Simulation summary

ordered Sc₀.₅Al₀.₅N in No. 129 by SevenNet-0 (machine-learned potential) => E_form -1.52 eV per atom
C2 Si1 Ti1 in No. 160 by SevenNet-0 (machine-learned potential) (remark: doubtful: it relaxed to a cell whose proportions differ from the given one's by over 8%) => E_form 0.22 eV per atom
MoCu2Al in F-43m by DFT (PBEsol) => E_form 0.19 eV per atom
half-Heusler LuPtSb in F-43m by LAK => E_form -1.28 eV per atom
B1 Ga1 P2 in No. 156 by DFT-LDA => E_form -0.13 eV per atom
Ni3 Sn2 Te2 in No. 166 by PW91 (remark: doubtful: it includes the strain energy of another functional's geometry) => E_form -0.10 eV per atom
Pd2GeSi in Pmm2 by DFT (PBE) (remark: doubtful: it includes the strain energy of another functional's geometry) => E_form -0.41 eV per atom
Al2 Ta3 Ti3 in No. 155 by DFT (PBE) (remark: doubtful: it includes the strain energy of another functional's geometry) => E_form -0.16 eV per atom
Hf1 N3 Ti1 Zr1 in No. 107 by DFT-LDA (remark: doubtful: it includes the strain energy of another functional's geometry) => E_form -2.15 eV per atom
HfCu2In in Fm-3m by MS2 (remark: doubtful: it includes the strain energy of another functional's geometry) => E_form -0.25 eV per atom
ordered Ta₀.₂₅Nb₀.₇₅ in No. 225 by PET-OMAD-S (machine-learned potential) => E_form 0.00 eV per atom
Se1 Zn1 in No. 194 by PET-OMat-S (machine-learned potential) => E_form -0.39 eV per atom [experiment: Se1 Zn1 (F-43m): formation enthalpy = -163.2 kJ/mol (298 K)]
AlB2-type ScB₂ by r2SCAN meta-GGA (remark: doubtful: it includes the strain energy of another functional's geometry) => E_form -0.90 eV per atom [experiment: formation enthalpy = -307 kJ/mol (298 K, solute-solvent drop calorimetry)]
C1 Ta1 in No. 189 by MS2 (remark: doubtful: it includes the strain energy of another functional's geometry) => E_form -0.06 eV per atom [experiment: C1 Ta1 (Fm-3m): formation enthalpy = -143.6 kJ/mol, or -0.7442 eV/atom (298 K)]
As1 Ba1 Li1 in No. 187 by DFT (PBEsol) => E_form -0.97 eV per atom
Ge1 N2 Zn1 in No. 160 by PET-OMAD-S (machine-learned potential) => E_form -0.16 eV per atom
L12 ScAl₃ in No. 221 by PET-OMAD-S (machine-learned potential) => E_form -0.47 eV per atom [experiment: formation enthalpy = -174 kJ/mol, or -0.451 eV/atom (L12 ordered cubic, 300 K)]
Ca1 F3 Ni1 in No. 221 by AM05 (remark: doubtful: it includes the strain energy of another functional's geometry) => E_form -2.14 eV per atom
Cu1 Ni1 Ru2 in No. 156 by r2SCAN meta-GGA => E_form 0.14 eV per atom
Al2 Mo1 in No. 191 by DFT (PBE) => E_form -0.14 eV per atom
TiTaMo2 in P4mm by AM05 => E_form -0.08 eV per atom
RuWMo2 in Fm-3m by DFT (PBE) => E_form 0.20 eV per atom
EuGe2-type CaSi₂ by r2SCAN meta-GGA => E_form -0.41 eV per atom [experiment: CaSi2 (6-layer polytype, R-3m): formation enthalpy = -113.4 kJ/mol (powder, 298 K, Knudsen effusion mass spectrometry and microbalance)]
C3 Ta1 Ti2 in No. 164 by r2SCAN meta-GGA => E_form -0.99 eV per atom
C1 Mo1 Ti1 in No. 119 by r2SCAN meta-GGA => E_form -0.47 eV per atom
B1 In2 P3 in No. 119 by DFT (PBEsol) => E_form 0.06 eV per atom
Ir1 Pt2 Rh1 in No. 156 by r2SCAN meta-GGA => E_form 0.04 eV per atom
C1 Nb1 Ti1 in No. 156 by revPBE => E_form -0.59 eV per atom
As1 Ba1 Bi1 Mg2 in No. 12 by PET-OMAD-S (machine-learned potential) => E_form -0.77 eV per atom
Ca1 Cu2 Si2 in No. 139 by DFT-LDA => E_form -0.47 eV per atom
A15 Nb₃Ga by DFT (PBE) (remark: doubtful: it includes the strain energy of another functional's geometry) => E_form -0.19 eV per atom
3C-SiC in F-43m by DFT (PBEsol) => E_form -0.27 eV per atom [experiment: formation enthalpy = -65.3 kJ/mol, or -0.338 eV/atom (β, cubic, 298 K)]